Calculated properties

formula; symmetry; case; experiment; functional; remark; highest zone-center phonon [cm⁻¹]
TiCuZnSn; Pmmm; -; -; HSE06; without LO-TO splitting; 284
In2Ga2PAs3; R3m, no. 160; at a pressure of 1 GPa; -; r2SCAN; without LO-TO splitting; 333
Cr3Si-type V3Au; -; using the V3Ga cell parameters; -; PBEsol; without LO-TO splitting; 269
B4PAsSb2; R3m, no. 160; -; -; LDA; without LO-TO splitting; 771
ZnY4Se7; Cm; -; -; r2SCAN; without LO-TO splitting; 222
Al3BN2P2; P-4m2, no. 115; +0.8% (001) biaxial strain; -; HSE06; without LO-TO splitting; 738
Ta2WSiC4; P3m1, no. 156; (0001)-plane biaxial strain: +1.6%, cell clamped out of plane; -; MACE-MPA-0 (machine-learned potential); without LO-TO splitting; 576
Ba3MgO; Pm-3m; -; -; r2SCAN; without LO-TO splitting; 138
Nb2Pd3; Immm; -; -; PBEsol; without LO-TO splitting; 213
Ge3S2Se4; P-3m1; -; -; LDA; without LO-TO splitting; 374
CaCo2O6; P-31m, no. 162; +1.5% axial strain in the [11-20] direction; -; PBEsol; without LO-TO splitting; 670
SiO2; C2; -; SiO2 (P42/mnm): highest zone-centre phonon 966.2 cm⁻¹ (Raman); r2SCAN; without LO-TO splitting; 1206
MgIn2SiO6; R-3, no. 148; -; -; r2SCAN; without LO-TO splitting; 743
PtSn2S3Se3; P3m1, no. 156; -; -; r²SCAN+rVV10; without LO-TO splitting; 336
CaLa2Se4; Fd-3m, no. 227; -; -; PBEsol; without LO-TO splitting; 194
Ta3In; P4/mmm; +1.2% biaxial strain in the (100) plane; -; r2SCAN; without LO-TO splitting; 181
ScInF4; C2/c; -; -; r2SCAN; without LO-TO splitting; 568
Ag2SI4; I4/m, no. 87; -; -; r²SCAN+D3(BJ)-ATM; without LO-TO splitting; 163
AgY2AsTe2; I-4m2, no. 119; using the AgIn2AsTe2 cell parameters; -; PBEsol; without LO-TO splitting; 231
Ba2GaSbO6; Fm-3m, no. 225; -; -; HISS+SOC; without LO-TO splitting; 779
Si5Sn; P3m1, no. 156; -; -; PET-OMAD-S (machine-learned potential); without LO-TO splitting; 474
La3H3I2ClBr3; Cm, no. 8; -; -; rVV10; without LO-TO splitting; 1029
Mg2CdZnTe4; R3m, no. 160; -; -; PBEsol; without LO-TO splitting; 279
La2Rh; R-3m; -2.4% biaxial strain in the (0001) plane, other dimensions held; -; HSE06; without LO-TO splitting; 133